Calculated properties

Calculations on Mg2CdZnS4 [#156] with SevenNet-0+D3(BJ) (machine-learned potential) yield a V/N of 22.3 Å3/atom.
Calculations on MoSiC2 [#160] with PET-OMat-S (machine-learned potential) yield a V/N of 11.6 Å3/atom.
Calculations on NiTi [#11] with DFT-PBEsol yield a V/N of 13.2 Å3/atom. Experiment gives it a volume of 13.73 Å³/atom (diffraction).
Calculations on orthorhombic tridymite (silicon dioxide) [#20] with MACE-MPA-0 (machine-learned potential) yield a V/N of 15.8 Å3/atom. Measurements on SiO2 (C2221) find a volume of 15.08 Å³/atom (diffraction).
With SevenNet-l3i5+D3(BJ) (machine-learned potential), we obtain for HfZrS4 [P2/m] a V/N of 21.9 Å3/atom.
Calculations on ordered Cd0.5Zn0.5S [#115] with Stillinger-Weber (force field) yield a V/N of 22.2 Å3/atom.
With MACE-MPA-0 (machine-learned potential), we obtain for NaLiNb2O6 [#146] a V/N of 12.6 Å3/atom.
Calculations on MgCdZn2Te4 [#8] with DFT-PBEsol yield a V/N of 30.8 Å3/atom.